DFT (r2SCAN) run on ZrAl3-type InPd3 in I4/mmm finished: V/N = 16 Å^3/atom
MACE-MPA-0 (machine-learned potential) run on orthorhombic IrPd3Co4 in Immm finished: V/N = 13 Å^3/atom
PET-OMat-S (machine-learned potential) run on orthorhombic AlMn3Ta2 in Cmmm finished: V/N = 14 Å^3/atom
PET-OMat-S (machine-learned potential) run on rhombohedral Ag6Ni in R-3m finished: V/N = 17 Å^3/atom
DFT (r2SCAN) run on tetragonal GaMg2BaO4F in I4/mcm finished: V/N = 12 Å^3/atom
HISS run on Fe2OsB3 in R32 finished: V/N = 9 Å^3/atom
r²SCAN+D3(BJ) run on In3Te4 in R-3m finished: V/N = 31 Å^3/atom
DFT-PBEsol run on KLiSn4Cl10 in I422, at 3 GPa finished: V/N = 23 Å^3/atom
r²SCAN+SOC run on rhombohedral ZnCuPdLa in R3m finished: V/N = 20 Å^3/atom
DFT (r2SCAN) run on rhombohedral PdSrCl6 in R-3 finished: V/N = 26 Å^3/atom
EAM (force field) run on tetragonal Al3NiCo4 in P4mm (remark: doubtful: it relaxed to a cell whose proportions differ from the given one's by over 8%) finished: V/N = 12 Å^3/atom
PET-OMat-S+D3(BJ) (machine-learned potential) run on triclinic C23H11F5O2S2 in P-1, P = 1 GPa finished: V/N = 10 Å^3/atom [expt.: C23H11F5O2S2 (P-1) at ambient pressure: volume = 11.21 Å³/atom (293 K, diffraction)]